ordered In0.6Ga0.4Sb (No. 5)
functional: SevenNet-0+D3(BJ) (machine-learned potential)
formation energy: -0.1 eV per atom

nickel monosilicide(010) slab (No. 59), 6.6-Å-thick slab
functional: MACE-MPA-0 (machine-learned potential)
remark: doubtful
surface energy: 1.7 J/m²

ordered Zr0.5Ti0.5N (No. 166), neutral native nitrogen interstitial, 28-atom host supercell, chemical potentials taken from the elemental phases
functional: DFT-PBEsol
formation energy: 3.7 eV

Li2ReCl6, neutral rhenium-on-lithium antisite defect in a sheet, cell size N_atoms = 36
functional: DFT-PBE
height between the outermost atoms: 2.791 Å
mean outward shift of the defect site's first shell of neighbours: -0.134 Å
largest shift of a host atom: 0.214 Å

SiO2, (0001) film, about 7 Å thick, with Se for the outermost O
functional: PBE0@PBE
calculated band gap: 4.3 eV

PtPdGeSi(010) slab (No. 26), 18.3-Å-thick slab
functional: DFT-PBEsol
work function: 4.3 eV

InGa2As2Sb (No. 8), germanium-for-gallium substitution, at a (001) biaxial strain of -1% (ordered structure's axes), site fraction 1/10
functional: DFT-r2SCAN
calculated gap between filled and empty levels: 0.000 eV

WMoGeSi3 (No. 99), neutral germanium-on-molybdenum antisite defect, cell size N_atoms = 24
functional: DFT-PBE
density of states within about 0.4 eV of the Fermi level: 0.308 states/eV per atom

antiperovskite Ca3PbO (No. 221)
functional: WC
calculated band gap: 0.0 eV

GeSi2N4 (No. 9), neutral nitrogen-on-germanium antisite defect, cell size N_atoms = 28
functional: DFT-PBE
mean outward shift of the defect site's first shell of neighbours: -0.074 Å
largest shift of a host atom: 0.327 Å

vanadium dioxide(B), (001) surface, 6.2-Å-thick slab
functional: MACE-MPA-0 (machine-learned potential)
surface energy: 0.6 J/m²

ordered AlAs0.25P0.75 (No. 221)
functional: PET-OMat-S (machine-learned potential)
formation energy: -0.3 eV per atom

hcp silver(0001) slab, 11.8-Å-thick slab
functional: vdW-DF-C09
density of states within about 0.2 eV of the Fermi level: 0.280 states/eV per atom

lanthanum diantimonide (No. 64)
functional: DFT-PBEsol
remark: doubtful
density of states within about 0.4 eV of the Fermi level: 0.398 states/eV per atom

PtPdAu2 (No. 10), neutral missing gold atom (next to 6 Au, 2 Pd and 4 Pt), 32-atom host supercell, chemical potentials taken from the elemental phases
functional: SevenNet-l3i5 (machine-learned potential)
formation energy: 0.6 eV

ordered MoS0.25Se1.75 (No. 156), phosphorus-for-selenium substitution (site 3 of 7), on 1 of 21 sublattice sites
functional: DFT (LDA)
remark: doubtful: it includes the strain energy of another functional's geometry
substitution energy: 1.1 eV

Hf5TiMo2N4 (No. 5)
functional: DFT-r2SCAN
density of states within about 0.4 eV of the Fermi level: 0.533 states/eV per atom
energy of mixing from Ti3MoN2 and Hf3MoN2 in the Imm2 structure: 17.57 meV/atom

ZnCdSn2As2P2 (P1)
functional: PET-OMat-S (machine-learned potential)
shear modulus (Hill average): 29.07 GPa
Young's modulus (Hill average): 73.63 GPa
highest zone-centre vibration of the computed cell: 313.3 cm⁻¹
energy of mixing from ZnSnAsP and CdSnAsP in the Cc structure: 6.392 meV/atom
Poisson's ratio (Hill average): 0.267
longitudinal speed of sound in a polycrystal: 4.291 km/s

GeSi2(11-20) slab (No. 156), H-capped slab of thickness 7.8 Å
functional: DFT-PBE
remark: doubtful: it includes the strain energy of another functional's geometry
surface energy relative to the bulk and H2 molecules: 0.180 J/m²

zirconium ditelluride (No. 164), neutral copper interstitial, cell size N_atoms = 27
functional: DFT (LDA)
density of states within about 0.4 eV of the Fermi level: 0.358 states/eV per atom

Rb2Bi3 (No. 69), neutral missing rubidium atom (10-fold site), Bi-rich limit, 30-atom supercell
functional: DFT (LDA)
remark: doubtful: it includes the strain energy of another functional's geometry
formation energy: 1.5 eV

gadolinium oxyselenide (No. 164)
functional: DFT-PBEsol
volume: 18 Å³ per atom
experimental value: volume = 17.81 Å³/atom (diffraction)

iron palladium(10-10) slab (No. 194), 4.6-Å-thick slab
functional: r2SCAN+rVV10
density of states within about 0.2 eV of the Fermi level: 0.807 states/eV per atom
spin polarisation near the Fermi level: -61.72 %
largest spin moment on one atom: 3.095 μB

omega-Zr (P6/mmm)
functional: DFT-PBE
density of states within about 0.2 eV of the Fermi level: 0.955 states/eV per atom

ordered LiCl0.5I0.5(11-20) slab (No. 166), 6.0-Å-thick slab
functional: DFT-PBE
surface energy: 0.2 J/m²

MgMn3Te4 (P-4m2), neutral Mn vacancy (site 1 of 2), 32-atom cell, from the pure elements
functional: DFT-PBE
remark: doubtful: it includes the strain energy of another functional's geometry
formation energy: 1.1 eV

rutile rhodium dioxide, aluminum-for-rhodium substitution, on 1 of 8 sublattice sites
functional: DFT-r2SCAN
lattice constant a: 4.473 Å
lattice constant c: 3.057 Å
mean distance from the doped site to its 6 nearest neighbours: 1.898 Å
change in volume per atom: -1.811 %

ordered AlAs0.75P0.25 (No. 215)
functional: PET-OMAD-S+D3(BJ) (machine-learned potential)
shear modulus (Hill average): 37.21 GPa
Young's modulus (Hill average): 96.16 GPa
highest zone-centre vibration of the computed cell: 406.8 cm⁻¹
energy of mixing from AlAs and AlP in the F-43m structure: 3.191 meV/atom
Poisson's ratio (Hill average): 0.292
Vickers hardness (empirical estimate): 5.619 GPa

In3PAs2 (Imm2), (100) surface, 4.3 Å film
functional: DFT-HSE06
calculated smallest direct gap: 2.318 eV
experimental value: bulk In3PAs2 (alloy, F-43m): band gap = 0.7 eV (0 K, transmission edge and photoluminescence)

Ca2Mg4AsN3 (P1), Na substituting for Ca (5-fold site), 1 in 6
functional: DFT-r2SCAN
remark: doubtful
net spin moment of the cell: 0.333 μB
largest spin moment on one atom: 0.063 μB

zinc metastannate (No. 12)
functional: MACE-MPA-0+D3(BJ) (machine-learned potential)
volume: 12 Å³ per atom

Cu7AuAg4Sn4 (No. 215)
functional: PET-OMat-S (machine-learned potential)
remark: doubtful: the cell and its end members may not have kept one structure
energy of mixing from Cu2AgSn and Au2AgSn in the Fm-3m structure: 10.24 meV/atom